Calculated properties

Q: What does r²SCAN give for neutral N_P (site 2 of 2) in B6N3P2As (P3m1) (48-atom simulation cell)?
A: The density of states N(E) averaged over approximately EF ± 0.4 eV is 0.035 states/eV per atom.

Task: estimate the HSE06 result for a (11-20)-oriented Na4BaAs2 surface (R-3m) (12.5 Å thick).
Answer: specific surface energy 0.46 J m⁻²

Task: estimate the r2SCAN-L result for a neutral Cu vacancy in CaAuCuGe2 (I-4m2) (25-atom cell).
Answer: density of states N(E) averaged over approximately EF ± 0.4 eV 0.359 states/eV per atom

Task: estimate the r2SCAN+D3(BJ) result for neutral Zr_Nb in Zr2TiNbN4 (P-6m2) (relative to the pure elements, supercell of 72 atoms).
Answer: energy of formation -1.21 eV

Task: estimate the r²SCAN result for a thin (010)-oriented layer of RbAg2Cl3 (thickness ≈ 8 Å, indices referred to the ordered cell, Au substituted for the outermost Ag).
Answer: ionisation energy 5.20 eV

Task: estimate the GGA-PBEsol result for cristobalite-like GeSe2 (I-42d).
Answer: length of lattice vector a 5.791 Å and c 9.603 Å
When it is measured, a = 5.731, c = 9.691 Å (powder X-ray diffraction).

Task: estimate the GGA-PBEsol result for Ti3VO8 (C222).
Answer: heat of formation -2.96 eV/atom

Q: What does r²SCAN give for a thin (001)-oriented layer of Ti2Co (around 10 Å thick, {100} surface in the parent cubic setting, substitutional Nb on the outermost Ti sites)?
A: The net magnetic moment μ is 0.76 Bohr magnetons per atom.

Q: What does HSE03 give for the (10-10) surface of Zr8NO2 (P-3m1) (11.7 Å film)?
A: The theoretical E_gap is 0.00 eV.

Q: What does r2SCAN+D3(BJ) give for Nb3VGa2C2 (P3m1)?
A: The density of states N(E) averaged over approximately EF ± 0.2 eV is 0.469 states/eV per atom.

Q: What does M06-SX give for YSeS (P1)?
A: The V/N is 24.9 Å^3/atom.

Q: What does r²SCAN give for a (001)-oriented Ti5VGa6 surface (Immm) (11.7 Å thick)?
A: The mean nearest-neighbor separation is 2.731 Å, the film thickness measured between the outermost atomic centers is 9.820 Å and the closest atom–atom distance is 2.687 Å.

Task: estimate the PET-MAD-S 1.6 (machine-learned potential) result for neutral v_Si (site 8 of 8) in SiGe (R3m) (48-atom host supercell, Si-rich regime).
Answer: energy of formation 2.80 eV

Q: What does GGA-PBEsol give for Ti6CoSe2 (P-62m)?
A: The density of states N(E) averaged over approximately EF ± 0.2 eV is 0.702 states/eV per atom, the VRH shear modulus G is 82.28 GPa, the VRH-averaged elastic modulus E is 208.7 GPa, the second-order elastic constant C11 is 258.4 GPa, the second-order elastic constant C12 is 103.8 GPa and the second-order elastic constant C13 is 96.98 GPa.

Task: estimate the PET-MAD-S 1.6 (machine-learned potential) result for TiPdSi (P-62m).
Answer: VRH shear modulus G 83.15 GPa, VRH-averaged elastic modulus E 214.4 GPa, second-order elastic constant C11 282.5 GPa, second-order elastic constant C12 101.3 GPa, second-order elastic constant C13 133.2 GPa and second-order elastic constant C33 228.7 GPa

Task: estimate the MACE-MPA-0 (machine-learned potential) result for Hf substituting for Sc (next to 10 Cu and 8 Ni) in Sc2Ni5Cu5 (Pmmm) (1 in 4).
Answer: energy of substitution 0.30 eV